Computed values

crystal	symmetry	case	functional	remark	result	experimental value
sodium hexachlorohafnate	R-3, no. 148	-	HSE06	-	theoretical E_gap 5.51 eV	-
CuCd2GaTe4	I-4	-	HSE06	-	theoretical direct gap Eg^dir 1.31 eV; theoretical Eg^SOC 1.05 eV	-
Sc5C2Br9	P-1, no. 2	-	HSE06	-	theoretical E_gap 1.95 eV	-
Ba3ZnO4(010) surface	Pnma, no. 62	-	HSE06, as a correction to r²SCAN+rVV10	from the mean of two faces 0.9 eV apart; about 0.4 eV less on a face of like energy	ionization energy of the lowest-energy surface (HSE06) 3.81 eV; EA (HSE06) -0.61 eV	-
PbTi(BO3)2	R-3	-	an optimally tuned hybrid (PBE-based)	-	tuned short-range exact-exchange mixing parameter 27.7 %; quadratic spread of the Wannier function used to tune the functional 0.98 Å²	-
ordered In1.5Ga0.5O3	Ia-3, no. 206	-	r²SCAN	-	optical dielectric constant calculated with r2SCAN 4.28	-
TlPb3Se4	Cmmm	(010) surface	r²SCAN+rVV10	-	E_surf 0.37 J/m²	-
Zr4CoCu	P4/mcc, no. 124	-	r²SCAN	-	bulk modulus 113 GPa	-
ScZr3N(111) surface	Pm-3m, no. 221	-	PBEsol	-	work function φ 4.12 eV	-
Sc5BSe4	I4/m, no. 87	-	r²SCAN	-	volumetric mass density 4.70 g cm⁻³; energy relative to competing phases 26 meV atom⁻¹; energy of cohesion 5.27 eV/atom; electronic density of states at the Fermi level N(EF) 0.38 per eV per atom	-
BaGa2GeS6	P1	-	G0W0 with spin-orbit coupling	-	theoretical E_gap 4.38 eV	BaGa2GeS6 (trigonal, R3): band gap = 3.26 eV
Ga3AlN4	Cm	Cd on Al's site	r²SCAN, against HSE06's band edges	-	acceptor charge transition level referenced to the VBM 0.83 eV; depth ΔE of the deepest defect level from the closer of Ec and Ev 0.83 eV	-
LiMnZn6(112) surface	P4/mmm, no. 123	-	r²SCAN	-	H2O adsorption energy ΔE_ads in the molecular state from r2SCAN -0.56 eV	-
C15 yttrium dialuminide(311) surface	-	-	BEEF-vdW, on RPBE's structures	-	energy of adsorption Ead of oxygen at the BEEF-vdW level -2.75 eV	-
Cu2AlSe3(13-3) surface	Cc, no. 9	-	r²SCAN	-	E_surf 0.50 J/m²	-
Bi3TeS6	P-1, no. 2	-	r²SCAN+rVV10	-	volumetric mass density 5.94 g cm⁻³; energy relative to competing phases 48 meV atom⁻¹; energy of cohesion 3.15 eV/atom	-
AgInAl4Se8	F-43m, no. 216	-	r²SCAN	-	net magnetization 0.00 Bohr magnetons per atom	-
LaCo3Si2	Imma	(211) surface, no spin	r²SCAN	-	E_surf 1.87 J/m²	-
Mg2WO5	Cmcm	start: r²SCAN	GW (G₀W₀@r²SCAN)	-	theoretical E_gap 4.73 eV	-
Ag2ZnSnS4	I-42m	(102) surface	r²SCAN+rVV10	-	semilocal ionization energy 5.88 eV; EA (semi-local DFT) 5.13 eV	-
Pt5S4	P21/c	(001) surface	r²SCAN+rVV10	-	work function φ 5.53 eV	-
La3Al5O12 garnet	-	S in an interstitial position (S_i)	r²SCAN, against HSE06's band edges	-	donor CTL below the CB minimum 2.89 eV; acceptor charge transition level referenced to the VBM 3.63 eV; depth ΔE of the deepest defect level from the closer of Ec and Ev 2.32 eV	-
Cu3TaSe3S	R3m, no. 160	-	r²SCAN	-	volumetric mass density 6.00 g cm⁻³; energy relative to competing phases -1 meV atom⁻¹; energy of cohesion 4.40 eV/atom	-
TlNbO4(11-1) surface	P2/c, no. 13	-	r²SCAN	-	E_surf 0.81 J/m²	-
PrNiGa	Pnma, no. 62	-	r²SCAN	4f moments left out	net magnetization 0.00 Bohr magnetons per atom	-
Y3C4	P4/mnc	-	r²SCAN	-	shear modulus 75 GPa; modulus of elasticity 187 GPa	-
Be8SnSi8Sb15	C2, no. 5	-	PBEsol	-	theoretical E_gap 0.00 eV	-
Ti2NF2 MXene	-	-	r²SCAN	-	ΔHf -2.72 eV/atom	-
manganese monogermanide	P6/mmm, no. 191	-	r²SCAN	-	bulk modulus 128 GPa	MnGe (cubic B20, P213): bulk modulus = 106 GPa (powder, neutron diffraction under pressure)
W24Mo7Sb	Fm-3m	-	r²SCAN	-	shear modulus 148 GPa; modulus of elasticity 383 GPa	-
C54 titanium digermanide	-	-	the RPA on formation and cohesion (on r²SCAN's orbitals)	from hcp Ti	formation energy in the random phase approximation -0.38 eV/atom	-
scheelite-type zirconium germanate(101) surface	-	slab: large	the study of adsorption in HSE06+D4 (starting from r²SCAN's structures)	-	E_ads of CO (HSE06+D4) -0.62 eV	-